First-principles data

compound & symmetry & system & method & remark & result & experiment \\
\hline
monoclinic Al2S3 & C2/m, monoclinic & -3% biaxial strain in the (001) plane, other dimensions held & rVV10 & - & strain-induced change in total energy 17.43 meV per atom; mean biaxial stress (tension positive) -4.367 GPa & - \\
Y2Mn3RuSi4 & C222 & - & PBEsol+DMFT & - & long-time d-shell moment in the paramagnet (maximum over sites) 2.591 μB; instantaneous d-shell moment (maximum over sites) 2.981 μB & - \\
orthorhombic MnP & Cmcm, orthorhombic & - & PBEsol & - & calculated energy band gap 0.00 eV & MnP (Pnma): band gap 0 eV (a metal, no gap) \\
tetragonal RhCo3Si8 & P422, tetragonal & - & SevenNet-l3i5 (machine-learned potential) & - & ω_max(Γ) of the simulation cell 350.3 cm-1; CoSi2–RhSi2 mixing energy (I4/mcm endmembers as reference) 17.49 meV per atom & - \\
Y2AgAuTe & P-6m2 & - & r2SCAN & - & D(E) averaged from about 0.2 eV below to about 0.2 eV above E_F 0.928 states/eV per atom; G_Hill 6.45 GPa; Hill-averaged Young's modulus 18.75 GPa; elastic stiffness constant C11 98.98 GPa; elastic stiffness constant C12 72.77 GPa; elastic stiffness constant C13 48.91 GPa & - \\
cubic RuSr2BO6 & Fm-3m, cubic & - & r2SCAN & not the ground state & calculated energy band gap 0.22 eV & - \\
tetragonal Al2PtNi & I-4m2, tetragonal & on the lattice of NiCuAl2 & PBEsol & - & net magnetic moment μ 0.00 μB per atom & - \\
tetragonal InRbF2Cl2 & P4/mmm, tetragonal & - & PBEsol & - & elastic stiffness constant C13 17.69 GPa; elastic stiffness constant C33 65.66 GPa; elastic stiffness constant C44 9.82 GPa; median energy of optical excitations 9.807 eV; Poisson's ratio (Voigt–Reuss–Hill average) 0.305; aggregate compressional wave velocity V_P 4.308 km s⁻¹ & - \\
In2GaNAs2 & P3m1 & - & r²SCAN+SOC & - & calculated energy band gap 0.00 eV & - \\
monoclinic Ge2PtS6 & C2/m, monoclinic & - & r²SCAN+rVV10 & - & unit-cell parameter a 12.90 Å; unit cell dimension b 3.461 Å; unit cell dimension c 8.304 Å; mass density 4.986 g/cc; ⟨d_NN⟩ 2.369 Å; cell angle beta (conventional cell) 106.9 deg & - \\
tetragonal Cu3ReV4As4 & I4mm, tetragonal & - & PBEsol & - & polycrystalline shear wave velocity 1.915 km s⁻¹; Debye temperature from elastic wave velocities 267.3 K & - \\
Ga4P2AsSb & P3m1 & +2% uniaxial strain along [1-100], other dimensions held & r2SCAN & - & ⟨d_NN⟩ 2.426 Å; shortest P–neighbor distance in the first coordination shell 2.366 Å; maximum first-shell P–neighbour separation r_max 2.457 Å & - \\
CdIn2GeN4 & I-42m & - & LDA & - & V/N 13.8 Å³/atom & - \\
monoclinic InKRb2I2Br2 & P2/m, monoclinic & - & PET-OMat-S (machine-learned potential) & - & G_Hill 5.65 GPa; Hill-averaged Young's modulus 14.54 GPa; ω_max(Γ) of the simulation cell 117.2 cm-1; Rb2KInBr4–Rb2KInI4 mixing energy (P2/m endmembers as reference) 11.50 meV per atom; Poisson's ratio (Voigt–Reuss–Hill average) 0.288; aggregate compressional wave velocity V_P 2.356 km s⁻¹ & - \\
cubic Y2Si2O7 & Fd-3m, cubic & - & PBEsol & - & elastic stiffness constant C44 136.6 GPa; Poisson's ratio (Voigt–Reuss–Hill average) 0.253; aggregate compressional wave velocity V_P 9.005 km s⁻¹; polycrystalline shear wave velocity 5.181 km s⁻¹; Debye temperature from elastic wave velocities 793.8 K & Y2Si2O7 (C2/m): Poisson's ratio 0.32 \\
Ca2AlIn3O8 & Pm & - & r2SCAN & - & V/N 13.0 Å³/atom & - \\
tetragonal IrRh5 & P4/mmm, tetragonal & - & HSE06 & - & D(E) averaged from about 0.2 eV below to about 0.2 eV above E_F 0.871 states/eV per atom & - \\
monoclinic AlZn3 & C2/m, monoclinic & - & r²SCAN+D4 & - & V/N 14.7 Å³/atom & - \\
hexagonal CoTiGe & P-62m, hexagonal & - & PBEsol & - & D(E) averaged from about 0.2 eV below to about 0.2 eV above E_F 0.814 states/eV per atom; spin polarization P close to the Fermi level 6.11 %; largest on-site spin moment 0.142 μB & - \\
CsK2Ag3Sb2 & R-3m & on the lattice of RbK2Ag3Sb2 & r2SCAN & - & lowest optical-branch frequency at the BZ center (negative for an imaginary mode) 52.35 cm-1; one-third of the trace of the high-frequency dielectric tensor 7.688; static refractive index n(0) averaged over directions 2.773 & - \\
monoclinic Al4MoTi3 & C2, monoclinic & - & PBEsol & without LO-TO splitting & highest optical phonon frequency at Γ 400 cm-1 & - \\
LaNiIn2Si & Imm2 & on the lattice of LaPdIn2Si & LDA & - & D(E) averaged from about 0.2 eV below to about 0.2 eV above E_F 0.308 states/eV per atom & - \\
C2H3AuClN & P21/m & - & LDA & - & calculated minimum direct band gap 2.945 eV & - \\
BaPdZn2 & R-3m & - & HSE12s+SOC & - & lowest optical-branch frequency at the BZ center (negative for an imaginary mode) 47.13 cm-1 & - \\
monoclinic Mo4W5 & C2/m, monoclinic & - & HSE06 & - & E_form 0.00 eV/atom & - \\
Pd2AuIn & P4/mmm & - & optPBE-vdW & - & calculated energy band gap 0.00 eV & - \\
Cs2CaMgAs2 & P-4m2 & - & PET-MAD-S 1.6 (machine-learned potential) & - & V/N 33.9 Å³/atom & - \\
tetragonal Ga2Se2Te & I4_1md, tetragonal & +0.5% uniaxial strain along [001] & r2SCAN & - & V/N 29.3 Å³/atom & unstrained Ga2Se2Te (I41md): volume 28.26 Å³/atom (diffraction) \\
monoclinic AuK5I4 & C2/m, monoclinic & - & r2SCAN & - & I–neighbour distance averaged over the 6 closest atoms 3.529 Å & - \\
cubic GaZnRhIr & F-43m, cubic & +1.5% biaxial strain in the (110) plane & r2SCAN & without LO-TO splitting & highest optical phonon frequency at Γ 221 cm-1 & - \\
rhombohedral Al3In5Sb8 & R3m, rhombohedral & - & HSE06 & - & calculated energy band gap 0.76 eV & - \\
orthorhombic Al3CuTi2 & Cmmm, orthorhombic & - & PBEsol & - & aggregate compressional wave velocity V_P 7.130 km s⁻¹; polycrystalline shear wave velocity 4.187 km s⁻¹; Debye temperature from elastic wave velocities 562.4 K & - \\